First-principles data

When trigonal CTa₆ (P3̄1m, no. 162) is calculated with HSEsol, the volume per atom is 16.3 Å3/atom.
We ran AM05 on Fe3PdPtNi7 (Pmmm) and found that its DOS within ~0.4 eV of E_F is 0.977 states/eV per atom, its spin polarization around the Fermi energy is -60.60 % and its maximum atom-resolved spin moment is 2.990 Bohr magnetons.
When Ga2Bi2Se5 (P-3m1) is calculated with TM (remark: doubtful: it includes the strain energy of another functional's geometry), the ΔE_f is -0.37 eV per atom.
We ran SCAN on tetragonal Al₄CuNb₅ (P4/mmm, no. 123) and found that its DOS within ~0.2 eV of E_F is 0.562 states/eV per atom.
When trigonal SSe₉Sn₃Ta₂ (P3m1, no. 156) is calculated with r²SCAN+rVV10, the density is 6.641 g/cc, the mean nearest-neighbour distance is 2.647 angstrom, the lattice parameter a is 3.686 angstrom, the cell parameter along the c axis is 31.04 angstrom and the ⟨d_NN⟩ (Ta site, 6-fold coordination) is 2.633 angstrom.
When cubic F₆GaK₂Li (Fm3̄m, no. 225) (under an applied pressure of 5 GPa) is calculated with PBEsol+D3(BJ), the electron effective mass m* is 0.67 m_0.
We ran rev-vdW-DF2 on rhombohedral ordered SbAsSe₁.₅Te₁.₅ (R3m, no. 160) and found that its ΔE_f is -0.13 eV per atom.
We ran v2-sregTM on cubic AgCr₄MnSe₈ (F4̄3m, no. 216) (-0.8% biaxial strain parallel to (001)) and found that its total magnetic moment per atom is 1.14 Bohr magnetons per atom.
We ran PBEsol on orthorhombic NbSn₂ (Fddd, no. 70) (under an applied pressure of 2 GPa) and found that its volume per atom is 21.5 Å3/atom. As measured, NbSn2 (Fddd) at ambient pressure has a volume of 22.12 Å³/atom (diffraction).
When cubic AtBaNaO₆Sr (F4̄3m, no. 216) is calculated with PBEsol, the electron effective mass m* is 0.42 m_0.
When orthorhombic Al₅Pd₃ (Pmmm, no. 47) is calculated with PBEsol, the Θ_D (elastic) is 367.1 K.
When NiAs-type ScTe (P6₃/mmc, no. 194) (-1.6% strain applied along the [112̄0] axis) is calculated with HSE06, the DOS within ~0.2 eV of E_F is 0.497 states/eV per atom and the mean Fermi velocity ⟨v_F⟩ is 5.047 10⁵ m/s.